Calculations on C6H13ClN2 in Cmc21 with rVV10 yield a calculated minimum vertical band gap of 4.558 eV. With LDA, we obtain for ordered In0.5Al0.5Te in Cm, monoclinic (uniaxial [100] strain of -1.5%) a calculated minimum vertical band gap of 0.531 eV. Calculations on SiZr3O8 in P-4m2 with PBEsol yield a calculated minimum vertical band gap of 1.731 eV. With r²SCAN, we obtain for Al4ZrHfO10 in Amm2 a calculated minimum vertical band gap of 5.581 eV. Calculations on Ba6MoWO12 in R-3 (+1% biaxial strain in the (10-10) plane) with HSE06 yield a calculated minimum vertical band gap of 4.010 eV, a strain energy per atom of 1.252 meV/atom and a ⟨σ_∥⟩ (tension positive) of 1.244 GPa. Calculations on Al7As3Sb4 in R3 with HSEsol yield a calculated minimum vertical band gap of 2.226 eV. Experimentally, GaLiO2 (Pna21) has a band gap of 5.2 eV. Calculations on GaLiO2 in P63/mmc, hexagonal with PBEsol yield a calculated minimum vertical band gap of 2.883 eV. Experimentally, O2Si (P42/mnm) has an optical gap of 8.75 eV (single crystal, 290 K, optical absorption threshold). Calculations on low quartz (O2Si) with PBEsol yield a calculated minimum vertical band gap of 5.991 eV. Calculations on SnGe4S3Te2 in R3m (+2.4% biaxial strain in the (0001) plane) with r²SCAN yield a calculated minimum vertical band gap of 0.686 eV. Calculations on ordered Mg0.125Cd0.5Zn0.375Te in P3m1, trigonal with CAM-B3LYP yield a calculated minimum vertical band gap of 4.093 eV. With GW (G₀W₀@r²SCAN), we obtain for Na4HF3 in Pm-3m a calculated minimum vertical band gap of 9.380 eV. Calculations on Al2B3In3P8 in P222, orthorhombic with HSE06 yield a calculated minimum vertical band gap of 1.250 eV. With GW (G₀W₀@r²SCAN), we obtain for Ag3F3O3Te in R3, rhombohedral a calculated minimum vertical band gap of 1.786 eV. Calculations on O7SrTi3 in P21/m, monoclinic (uniaxial [100] strain of +2%) with HSE06 yield a calculated minimum vertical band gap of 4.365 eV. Calculations on reidite (O4SiZr) with r²SCAN0 yield a calculated minimum vertical band gap of 7.303 eV. Calculations on CdCu2GeSe2Te2 in Fmm2, orthorhombic with LAK yield a calculated minimum vertical band gap of 0.223 eV.